We ran rVV10 on C2H10BN (P21/c) and found that its volume is 8.0 Å^3/atom.
When SnTe2 (I4/mcm) is calculated with DFT (LDA), the compression modulus is 49 GPa.
We ran r²SCAN+D3(BJ) on C2Cl16Si6 (P-1) (at a pressure of 4.5 GPa) (remark: without LO-TO splitting) and found that its highest phonon wavenumber at q = 0 (without LO–TO splitting) is 920 cm^-1.
When CeSi (Pnma) (-1.6% strain applied along the [010] axis) is calculated with DFT-PBEsol, the volume is 22.1 Å^3/atom. When unstrained CeSi (Pnma) is measured, the volume is 24.42 Å³/atom (diffraction).
We ran GW (G₀W₀@r²SCAN) on CO2 (P42/mnm) (at 2 GPa) and found that its theoretical minimum direct band gap is 11.29 eV.
When Sc2S2Te (Immm) is calculated with DFT-PBEsol (remark: doubtful), the static εr is 22.2.
When PtS2 (P21/c) is calculated with DD-RSH-CAM, the theoretical minimum direct band gap is 2.596 eV.
When CSe2 (P42/mnm) (at a pressure of 3 GPa) is calculated with DFT-HSE06, the theoretical minimum direct band gap is 2.268 eV.
We ran DFT-r2SCAN on RuPtNi2Ge2 (P4mm) and found that its theoretical Eg is 0.00 eV.
When Cd6SnS3Se4 (Cm) (-2% biaxial strain parallel to (001)) is calculated with DFT-r2SCAN, the density of states within about 0.4 eV of the Fermi energy is 0.049 states/eV per atom, the strain-induced change in total energy is 7.303 meV atom⁻¹ and the mean in-plane stress (negative in compression) is -2.495 GPa.
When Au2GaPb2 (Cmc21) is calculated with DFT-r2SCAN, the lattice parameter a is 4.321 Å, the b is 13.69 Å, the unit-cell edge length c is 8.723 Å, the density is 11.30 g/cm3, the mean nearest-neighbour distance is 2.720 Å and the shortest Ga–neighbor distance in the first coordination shell is 2.599 Å.
We ran DFT-r2SCAN on Cs2Cu2ZrTe4 (C222) and found that its theoretical Eg is 1.00 eV.